Within r²SCAN, a (110) film of Sc5GeS4 (about 12 Å thick ({210} on the underlying cubic axes), with Lu for the outermost Sc) is found to have a work function of 2.3 eV. Ca4MgTe5 (space group Immm) was studied in SevenNet-0 (machine-learned potential), where its B_0 equals 40 GPa. Cu3Ca2 (space group #164) was studied in PET-MAD-S 1.6 (machine-learned potential), where its elastic stiffness constant C44 equals 11.30 GPa, its ν_VRH equals 0.284, its longitudinal sound speed in the polycrystalline material equals 4.140 km/s, its transverse sound velocity v_t of the polycrystalline aggregate equals 2.273 km/s and its θ_D from elastic constants equals 261.8 K. Within r²SCAN, a (100)-oriented TaZr2Si2 surface (space group #127) (17.1 Å film) is found to have a density of electronic states g(E) within roughly 0.2 eV on either side of the Fermi level of 0.642 states/eV per atom. A manganese dopant on an iron site in FeLiO3 (space group #148) (1 in 8) was studied in mBEEF, where its net spin magnetization integrated over the cell equals 1 μB and its maximum site-projected spin moment equals 2.406 μB. Within BEEF-vdW, a (001) film of TaPt2 (about 10 Å thick, with Ag for the outermost Pt) is found to have a density of electronic states g(E) within roughly 0.2 eV on either side of the Fermi level of 0.742 states/eV per atom. Nb5Ta7Li4O32 (space group #1) was studied in SevenNet-0+D3(BJ) (machine-learned potential), where its formation energy per atom equals -2.7 eV per atom. a (010)-oriented CuNi6Fe5 surface (space group #65) (5.3 Å film) was studied in EAM (force field), where its surface formation energy equals 1.7 J/m^2. Within HSE, a (11-20)-oriented Au2GeSb surface (space group #166) (4.0 Å film) (remark: doubtful: it includes the strain energy of another functional's geometry) is found to have a surface formation energy of 0.6 J/m^2. A fluorine dopant on a nitrogen site in anti-NiAs-type NbN (1 in 18) was studied in LDA, where its density of electronic states g(E) within roughly 0.4 eV on either side of the Fermi level equals 0.260 states/eV per atom. Cu substituting for Au (next to 6 Al) in Sr2Au5Al5 (space group Pmmm) (1 in 10) was studied in r²SCAN, where its cell length a equals 4.325 Å, its lattice parameter b equals 5.530 Å, its c lattice constant equals 9.941 Å, its ⟨d⟩ from the doped site to its 6 NNs equals 2.667 Å and its relative change in mean atomic volume equals -1.160 %. A 2D sheet of AlNi5Se2 (space group #139) (1 layer) was studied in r2SCAN+rVV10, where its work function equals 4.9 eV. A neutral arsenic-site vacancy in AlB3P3As (space group #6) (32-atom cell) was studied in GGA-PBEsol (remark: doubtful: the moment doesn't fit the electron count, so bands are partly filled on this k-mesh), where its net spin magnetization integrated over the cell equals 0.851 μB and its maximum site-projected spin moment equals 0.212 μB. Within BEEF-vdW, an indium dopant on a germanium site (site 3 of 3) in ZnPt3Sr2Ge4 (space group #21) (1 in 12) is found to have a density of electronic states g(E) within roughly 0.4 eV on either side of the Fermi level of 0.422 states/eV per atom. Within SOGGA, LuSc3Ge4 (space group Cm) is found to have a density of electronic states g(E) within roughly 0.4 eV on either side of the Fermi level of 0.487 states/eV per atom and an excess enthalpy over a mechanical mixture of Cmcm ScGe and Cmcm LuGe of 7.190 meV atom⁻¹. Within LDA, a (110)-oriented PbSrSe2 surface (space group #123) (18.4 Å film) is found to have an electron affinity of 3.4 eV. A bismuth dopant on a scandium site in zircon VScO4 (1 in 6) was studied in EV93, where its calculated largest E_g near the Fermi energy equals 2.291 eV and its calculated gap between the highest occupied and lowest unoccupied levels equals 2.291 eV. When undoped VScO4 (I41/amd) is measured, the optical gap is 3.49 eV (77 K, lowest band of the luminescence excitation spectrum). Within MACE-MPA-0 (machine-learned potential), GaGeO3 (space group P-31m) is found to have an elastic stiffness constant C44 of 45.89 GPa and a ν_VRH of 0.299. Within GGA-PBEsol, an aluminum dopant on a silicon site in Hg4SiSe6 (space group #9) (1 in 4) is found to have a cell length a of 12.85 Å, a lattice parameter b of 7.384 Å, a c lattice constant of 12.83 Å, a ⟨d⟩ from the doped site to its 4 NNs of 2.372 Å and a relative change in mean atomic volume of -0.001 %. Ti2SrBaO6 (space group #225) was studied in GGA-PBEsol, where its density equals 5.675 g/cm^3, its mean nearest-neighbour distance equals 2.131 Å, its cell length a equals 7.871 Å, its avg. distance from Sr to its 12 NNs equals 2.783 Å and its avg. distance from Ba to its 12 NNs equals 2.783 Å. A (010) film of InBi (about 8 Å thick (on the ordered crystal's own axes), with Ga for the outermost In) was studied in GGA-PBEsol (remark: doubtful), where its density of electronic states g(E) within roughly 0.2 eV on either side of the Fermi level equals 0.609 states/eV per atom. Neutral antisite selenium on the sulfur sublattice (site 1 of 4) in Sn5S8Se2 (space group #164) (45-atom cell, from the pure elements) was studied in LDA (remark: doubtful: it includes the strain energy of another functional's geometry), where its energy of formation equals 0.2 eV. Ni3Fe (space group #69) was studied in HSE, where its density of electronic states g(E) within roughly 0.4 eV on either side of the Fermi level equals 0.226 states/eV per atom, its spin polarization ratio near the Fermi energy equals -1.71 % and its maximum site-projected spin moment equals 3.463 μB. In the lab, Ni3Fe (phase not stated) shows an ordered moment of 2.91 μB (for Fe). Within r²SCAN, Sn2SbSe4 (space group Fdd2) is found to have a cell volume per atom of 29 Å3/atom.